RPBE gives the (010) WMo surface (Cmmm, No. 65) (slab thickness = 8.9 Å) an electron work function of 4.55 eV.
DFT (PBEsol) gives the (001) PtSn4 surface (Ccce, No. 68) (slab thickness = 12.8 Å) an electron work function of 4.32 eV. Experimentally, PtSn4 (orthorhombic PtSn4, Ccce) has a work function of 4.7 eV (film, (010) face, photoemission secondary electron cut-off).
DFT (PBEsol) predicts that the (101) CuO surface (P42/mmc, No. 131) (slab thickness = 10.1 Å) has an electron work function of 5.43 eV. As measured, CuO (C2/c) has a work function of 5.34 eV (photoelectric threshold of semiconductor, surface possibly not fully clean).
r2SCAN meta-GGA gives the (100) YTiSi surface (P4/nmm, No. 129) (slab thickness = 8.1 Å) (remark: doubtful) an electron work function of 3.46 eV.
vdW-DF2 predicts that a sheet of graphite (C) (P63/mmc) (1 layer) has an electron work function of 4.51 eV. When C (graphene, P63/mmc) is measured, the work function is 4.5 eV (monolayer, UPS).
DFT (PBE) gives the (110) HfTiN2 surface (P4/mmm, No. 123) (slab thickness = 4.4 Å) an electron work function of 2.35 eV.
DFT (PBE) gives the (100) PtNi3 surface (C2/m, No. 12) (slab thickness = 4.2 Å) an electron work function of 5.21 eV.
DFT (PBEsol) predicts that the (010) Pd2SiGe surface (Pmc21, No. 26) (slab thickness = 18.5 Å) has an electron work function of 4.37 eV.
DFT (PBEsol) predicts that the (001) PdAu2 surface (I4/mmm, No. 139) (slab thickness = 18.1 Å) has an electron work function of 5.36 eV.
HSEsol predicts that a (110) film of CeS (≈10-Å-thick layer) (remark: doubtful: this k-mesh is coarse for a metal) has an electron work function of 2.65 eV.
PW91 predicts that the (11-20) PdNiAgIn2 surface (P3m1, No. 156) (slab thickness = 8.7 Å) has an electron work function of 4.17 eV.
r2SCAN meta-GGA predicts that the (100) Sc2In2AlN5 surface (C2/m, No. 12) (slab thickness = 13.7 Å) has an electron work function of 5.18 eV.